Calculated properties

Calculations on lead tin sulfide (PbSnS₂) [R-3m, no. 166] with r2SCAN yield a lattice constant a of 4.167 Å and a lattice constant c of 40.85 Å.

Calculations on substitutional Te on the Br site (site 2 of 2) in CaH₂PbO₂Br₂ [Cm, no. 8] (1 in every 8 substituted) with r2SCAN yield a lattice constant a of 11.72 Å, a lattice constant b of 3.938 Å, a lattice constant c of 7.363 Å, a mean distance from the doped site to its 2 nearest neighbours of 2.873 Å and a change in volume per atom of 1.689 %.

Calculations on substitutional W on the Nb site in NaBaHfNbO₆ [F-43m, no. 216] (1 in every 4 substituted) with r2SCAN yield a lattice constant a of 8.116 Å, a mean distance from the doped site to its 6 nearest neighbours of 1.951 Å and a change in volume per atom of -0.477 %.

With r2SCAN, we obtain for substitutional Na on the Hf site in tetragonal strontium hafnate (12.5% Na doping) a lattice constant a of 5.748 Å, a lattice constant c of 8.316 Å, a mean distance from the doped site to its 6 nearest neighbours of 2.186 Å and a change in volume per atom of 1.115 %.

With r2SCAN, we obtain for Sr₄SiGe₃ [Pmm2, no. 25] a lattice constant a of 4.157 Å, a lattice constant b of 4.833 Å and a lattice constant c of 11.35 Å.

Calculations on substitutional C on the Ga site in hexagonal YGaO₃ [P6₃cm, no. 185] (1 in every 6 substituted) with r2SCAN yield a lattice constant a of 6.181 Å, a lattice constant c of 11.54 Å, a mean distance from the doped site to its 5 nearest neighbours of 1.922 Å and a change in volume per atom of 3.687 %.

Calculations on substitutional Co on the Pt site in Pt-Ni-Cu-Al compound PtNi₃CuAl₃ [P4mm, no. 99] (1 in every 4 substituted) with r2SCAN yield a lattice constant a of 2.886 Å, a lattice constant c of 11.50 Å, a mean distance from the doped site to its 14 nearest neighbours of 2.690 Å and a change in volume per atom of -1.340 %.

With r2SCAN, we obtain for Sc6RuSe2 [P-62m] a lattice constant a of 7.453 Å, a lattice constant c of 3.761 Å, a density of 4.853 g/cm³, a mean distance to the nearest neighbour of 2.791 Å and a mean distance from Se to its 9 nearest neighbours of 2.923 Å.

Calculations on Cd₃SSe₂ [P6₃mc, no. 186] with r2SCAN yield a lattice constant a of 4.280 Å and a lattice constant c of 20.94 Å.

With r2SCAN, we obtain for Al substituting for Co in CaCoGa4 [P21/m] (1 in 4) a lattice constant a of 4.141 Å, a lattice constant b of 6.580 Å, a lattice constant c of 8.031 Å, a mean distance from the doped site to its 7 nearest neighbours of 2.619 Å and a change in volume per atom of 2.996 %.

Calculations on Sb4AsTe7 [P-3m1] with r2SCAN+D3(BJ) yield a lattice constant a of 4.325 Å and a lattice constant c of 23.23 Å.

Calculations on substitutional Zr on the vanadium site (12-fold site) in vanadium selenide (V₅Se₄) [I4/m, no. 87] (1 in every 15 substituted) with PBEsol yield a lattice constant a of 9.306 Å, a lattice constant c of 3.260 Å, a mean distance from the doped site to its 12 nearest neighbours of 2.730 Å and a change in volume per atom of 2.312 %.

When NbPdSi (Pnma) is measured, a = 6.43, b = 3.767, c = 7.444 Å (Guinier powder X-ray diffraction, on the paper's own axes). Calculations on niobium palladium silicide (NbPdSi) [Pnma, no. 62] with r2SCAN yield a lattice constant a of 6.466 Å, a lattice constant b of 3.750 Å, a lattice constant c of 7.459 Å, a density of 8.352 g/cm³, a mean distance to the nearest neighbour of 2.509 Å and a mean distance from Si to its 9 nearest neighbours of 2.596 Å.

Calculations on BaSr2Ag6 [P6/mmm] with r2SCAN yield a lattice constant a of 8.305 Å, a lattice constant c of 4.168 Å, a density of 6.402 g/cm³, a mean distance to the nearest neighbour of 2.975 Å and a shortest distance between two atoms of 2.730 Å.

With r2SCAN, we obtain for RuCu8Al3 [P3m1] a lattice constant a of 4.112 Å and a lattice constant c of 10.06 Å.

With r2SCAN, we obtain for Zr substituting for Hf in Hf3Ti3GeSi2 [P31m] (1 in 9) a lattice constant a of 7.026 Å, a lattice constant c of 3.649 Å, a mean distance from the doped site to its 11 nearest neighbours of 2.958 Å and a change in volume per atom of 0.307 %.

With PBEsol, we obtain for a (110)-oriented slab of Mg-Zr-Pt compound MgZr₂Pt (slab thickness of about 12 Å) a lattice constant a of 4.685 Å, a lattice constant b of 7.161 Å, a mean distance to the nearest neighbour of 2.807 Å and a height between the outermost atoms of 9.591 Å.

Calculations on substitutional Al on the Sn site (site 2 of 4) in a sheet of HfSn₄SSe₉ (25% Al doping) with r2SCAN yield a lattice constant a of 3.682 Å, a lattice constant b of 32.88 Å, a height between the outermost atoms of 3.510 Å, a mean distance from the doped site to its 6 nearest neighbours of 2.577 Å and a change in area per atom of -3.788 %.

Calculations on substitutional Fe on the Co site in cobalt hafnium fluoride (CoHfF₆) [Fm-3m, no. 225] (1 in every 4 substituted) with r2SCAN yield a lattice constant a of 8.048 Å, a mean distance from the doped site to its 6 nearest neighbours of 2.003 Å and a change in volume per atom of 0.757 %.

Calculations on substitutional Ru on the Ag site in AgAlTe₂ (silver aluminium telluride) [I-42d, no. 122] (1 in every 8 substituted) with HSE06 yield a lattice constant a of 6.357 Å, a lattice constant c of 12.13 Å, a mean distance from the doped site to its 4 nearest neighbours of 2.728 Å and a change in volume per atom of -0.632 %.

With r2SCAN, we obtain for Ga₄As₃Bi [P-43m, no. 215] a lattice constant a of 5.840 Å.

Calculations on substitutional Ta on the In site in CdIn₂O₄ (cadmium indate) [I4₁/amd, no. 141] (1 in every 8 substituted) with r2SCAN yield a lattice constant a of 6.552 Å, a lattice constant c of 9.240 Å, a mean distance from the doped site to its 6 nearest neighbours of 2.016 Å and a change in volume per atom of 1.878 %.

Calculations on substitutional As on the Se site (site 2 of 3) in Cd₅ZnSe₅Te [P3, no. 143] (1 in every 15 substituted) with r2SCAN yield a lattice constant a of 7.470 Å, a lattice constant c of 7.113 Å, a mean distance from the doped site to its 4 nearest neighbours of 2.545 Å and a change in volume per atom of -0.176 %.

Calculations on substitutional Sb on the Cr site in V-Cr-Mn compound V₂CrMn [P4/mmm, no. 123] (1 in every 8 substituted) with r2SCAN yield a lattice constant a of 4.099 Å, a lattice constant c of 2.898 Å, a mean distance from the doped site to its 8 nearest neighbours of 2.618 Å and a change in volume per atom of 2.489 %.

Calculations on substitutional Fe on the Ga site (site 2 of 7) in gallium aluminum arsenide (Ga₇AlAs₈) [P3m1, no. 156] (1 in every 21 substituted) with r2SCAN yield a lattice constant a of 3.995 Å, a lattice constant c of 26.34 Å, a mean distance from the doped site to its 4 nearest neighbours of 2.430 Å and a change in volume per atom of -0.077 %.

With PBEsol, we obtain for Zn substituting for Ge in ScAlGe [I4/mmm] (1 in 10) a lattice constant a of 3.925 Å, a lattice constant c of 13.71 Å, a mean distance from the doped site to its 9 nearest neighbours of 2.744 Å and a change in volume per atom of 0.188 %.

Calculations on NiTeO [P4/nmm, no. 129] with PBEsol yield a lattice constant a of 3.770 Å, a lattice constant c of 7.318 Å, a density of 6.457 g/cm³, a mean distance to the nearest neighbour of 2.130 Å and a mean distance from Te to its nearest neighbour of 2.507 Å.

Calculations on P substituting for N in FeN2 [Pnnm] (1 in 16) with PBEsol yield a lattice constant a of 3.885 Å, a lattice constant b of 4.644 Å, a lattice constant c of 2.549 Å, a mean distance from the doped site to its nearest neighbour of 1.636 Å and a change in volume per atom of 4.250 %.

With r2SCAN, we obtain for substitutional W on the Li site (site 1 of 2) in hexagonal lithium peroxide (6.25% W doping) a lattice constant a of 2.971 Å, a lattice constant c of 8.865 Å, a mean distance from the doped site to its 6 nearest neighbours of 1.932 Å and a change in volume per atom of 7.107 %.

Calculations on the Pt-Ni-Al compound PtNi₂Al₃ [P4/mmm, no. 123] with r2SCAN yield a lattice constant a of 2.903 Å and a lattice constant c of 8.992 Å.

With r2SCAN, we obtain for the Sc-Ag-Al compound Sc₂AgAl₂ [P4/mbm, no. 127] a lattice constant a of 6.725 Å and a lattice constant c of 4.336 Å.

With r2SCAN, we obtain for substitutional S on the As site (site 4 of 4) in gallium aluminum arsenide (Ga₆AlAs₇) [I-4m2, no. 119] (1 in every 14 substituted) a lattice constant a of 4.018 Å, a lattice constant c of 39.55 Å, a mean distance from the doped site to its 4 nearest neighbours of 2.461 Å and a change in volume per atom of 0.155 %.